compound  symmetry  case  theory  remark  elastic Debye temperature [K]  experiment
face-centered cubic elemental magnesium  -  -  MEAM (force field)  -  377.4  Mg (P63/mmc): Debye temperature = 406 K (calorimetric, low-temperature limit, low-temperature calorimetry)
trigonal In2AlP3  No. 156  -  DFT (r2SCAN)  -  358.0  -
L12 Ni3Fe  No. 221  -  optB86b-vdW  -  508.5  Ni3Fe (phase not stated): Debye temperature = 400 K (calorimetric, approximate value, specific heat)
orthorhombic In2Al2PSb3  No. 25  -  MACE-MPA-0+D3(BJ) (machine-learned potential)  -  230.4  -
cubic CoNiAl2  No. 225  -  DFT (PBE)  -  523.4  -
Al3BSb2As2  Pmm2  -  DFT-LDA  -  357.3  -
trigonal Cd4Zn2SeS5  No. 156  -  DFT (PBEsol)  -  237.9  -
orthorhombic OsAs2  No. 58  fixed FeAs2 cell  DFT (PBE)  -  465.6  -
δ′-niobium(III) nitride  No. 194  -  vdW-DF2  -  675.8  NbN (hexagonal epsilon-NbN, P63/mmc): Debye temperature = 738 K (ceramic, 300 K, from elastic constants, ultrasonic interferometry)
GaAs  Pa-3  on the lattice of InAs  DFT (PBE)  -  253.3  unstrained GaAs (cubic, F-43m): Debye temperature = 344 K
marcasite-type ruthenium diarsenide  No. 58  -  RPBE  -  454.6  -
monoclinic InGaAlAs3  No. 8  -  MACE-MPA-0 (machine-learned potential)  -  267.7  -
trigonal NbMoN2  No. 164  -  DFT (PBE)  -  740.4  -
hexagonal KSr2AsCl2  No. 187  -  PBE+D3(BJ)  -  221.9  -
hexagonal PdAu3  No. 187  -  r2SCAN+rVV10  -  179.9  -
hcp elemental iron  No. 194  -  DFT (r2SCAN)  doubtful  705.9  Fe (α, Im-3m): Debye temperature = 470 K